compound & space group & system & functional & remark & result & lab value \\
\hline
trigonal Sc2CuGa3 & P3m1 & - & AM05 & - & formation energy -0.60 eV/atom & - \\
tetragonal Ca2Cr2O5 & P4/mmm & - & MACE-MPA-0 (machine-learned potential) & not the ground state & volume 12.4 Å³/atom & - \\
beta-KrF2 & P4_2/mnm & 4 GPa & r²SCAN+rVV10 & - & electron effective mass 0.84 m_e & - \\
rhombohedral Ni2Cu4Al & R3m & -2.4% (0001) biaxial strain & LDA & - & density of states within about 0.2 eV of the Fermi level 0.605 states/eV per atom; largest spin moment on one atom 0.142 μB & - \\
monoclinic MnFe & C2/m & - & MVS & - & density of states within about 0.2 eV of the Fermi level 1.133 states/eV per atom; mean Fermi velocity 3.272 10⁵ m/s & - \\
RuNb3 & P21/m & - & r2SCAN & - & mean distance from the Nb site to its 12 nearest neighbours 2.939 Å & - \\
rhombohedral CaLa2GeO6 & R-3 & - & r2SCAN & - & formation energy -3.16 eV/atom & - \\
monoclinic Ag2Al2S3Te & C2 & - & PET-MAD-S 1.6 (machine-learned potential) & - & volume 23.3 Å³/atom & - \\
cubic SrGeH6 & Fm-3m & - & PBEsol+D3(BJ)-ATM & without LO-TO splitting & highest zone-center phonon 1923 cm-1 & - \\
Ti2TaRu & Ama2 & - & PBEsol & - & formation energy -0.27 eV/atom & - \\
triclinic C4H12F4O2Te2Ge2 & P-1 & 4.5 GPa & rVV10 & - & electron effective mass 0.63 m_e & - \\
triclinic C26H26I2N2S3 & P-1 & - & rVV10 & - & formation energy -0.08 eV/atom & - \\
CuAlS2 & R3m & - & LDA & - & computed smallest direct gap 1.737 eV & CuAlS2 (chalcopyrite, I-42d): band gap 3.49 eV (300 K, direct, electroreflectance) \\
tetragonal CrSb2O6 & P4_2/mnm & - & PBEsol & - & density of states within about 0.4 eV of the Fermi level 0.221 states/eV per atom; spin polarisation near the Fermi level -19.87 %; largest spin moment on one atom 2.613 μB & - \\
monoclinic BaHg4Sb2 & C2/m & - & MACE-MPA-0 (machine-learned potential) & - & formation energy -0.25 eV/atom & - \\
Cs3InBr6 & Fm-3m & on the lattice of Cs3BiBr6 & PBEsol & - & computed smallest direct gap 2.620 eV & - \\
GeO2 & C2/m & - & optPBE-vdW & - & formation energy -1.65 eV/atom & GeO2 (P3121): formation enthalpy -550 kJ/mol (298 K, thermochemical tables) \\
cubic Na2LaRuO6 & Fm-3m & - & SCAN & - & volume 14.8 Å³/atom & - \\
Al4Ge4Te3S & Pm & - & rev-vdW-DF2 & - & volume 27.1 Å³/atom & - \\
AmOBr & - & two-dimensional structure, strained +1.5% along both in-plane axes & PBEsol & doubtful & work function 5.36 eV & - \\
Au4AgCuAl2 & R-3m & - & r2SCAN & - & density of states within about 0.2 eV of the Fermi level 0.247 states/eV per atom & - \\
tetragonal Ti2MnNi2CoAl2 & P-4m2 & at the lattice parameters of Ti2MnRh2CoAl2 & HSE06 & - & computed band gap 0.00 eV & - \\
cubic LuLa3O & Pm-3m & - & PBEsol & - & formation energy -1.18 eV/atom & - \\
orthorhombic MoRh & Amm2 & - & HSE06 & doubtful: it includes the strain energy of another functional's geometry & formation energy -0.15 eV/atom & - \\
hexagonal Hf4AuGeC2 & P-6m2 & - & r2SCAN & - & formation energy -0.87 eV/atom & - \\
monoclinic Cd3Y4Fe2 & P2/m & (010)-layered antiferromagnetic order & SCAN+rVV10 & - & magnetic moment 0.00 μB/atom & - \\
triclinic C13H16Ru & P-1 & 8 GPa & r²SCAN+D3(BJ) & - & longest distance from Ru to its first shell of neighbours 2.221 Å; change in volume -21.54 % & - \\
Hf3Fe2Ni & I4/mmm & - & SevenNet-l3i5 (machine-learned potential) & - & volume 15.7 Å³/atom & - \\
Rh4InAl3 & P4/mmm & - & PBEsol+DMFT & - & largest lasting moment of a d shell in the paramagnet 0.057 μB; largest instantaneous moment of a d shell 1.127 μB; mass enhancement of the quasiparticles 1.089 & - \\
Al3In3P2N3Sb & Pmm2 & - & OFR2 & - & formation energy -0.31 eV/atom & - \\
rhombohedral ZnAs2Te & R3m & +0.5% (0001) biaxial strain & LDA & - & hole mass (harmonic mean over directions) 0.233 m_e; energy relative to the unstrained cell 0.406 meV/atom; mean in-plane stress, positive in tension 0.523 GPa & - \\
triclinic CuMnO2 & P-1 & +0.5% [100] uniaxial strain & r2SCAN & - & volume 11.5 Å³/atom & unstrained CuMnO2 (C2/m): volume 11.38 Å³/atom (diffraction) \\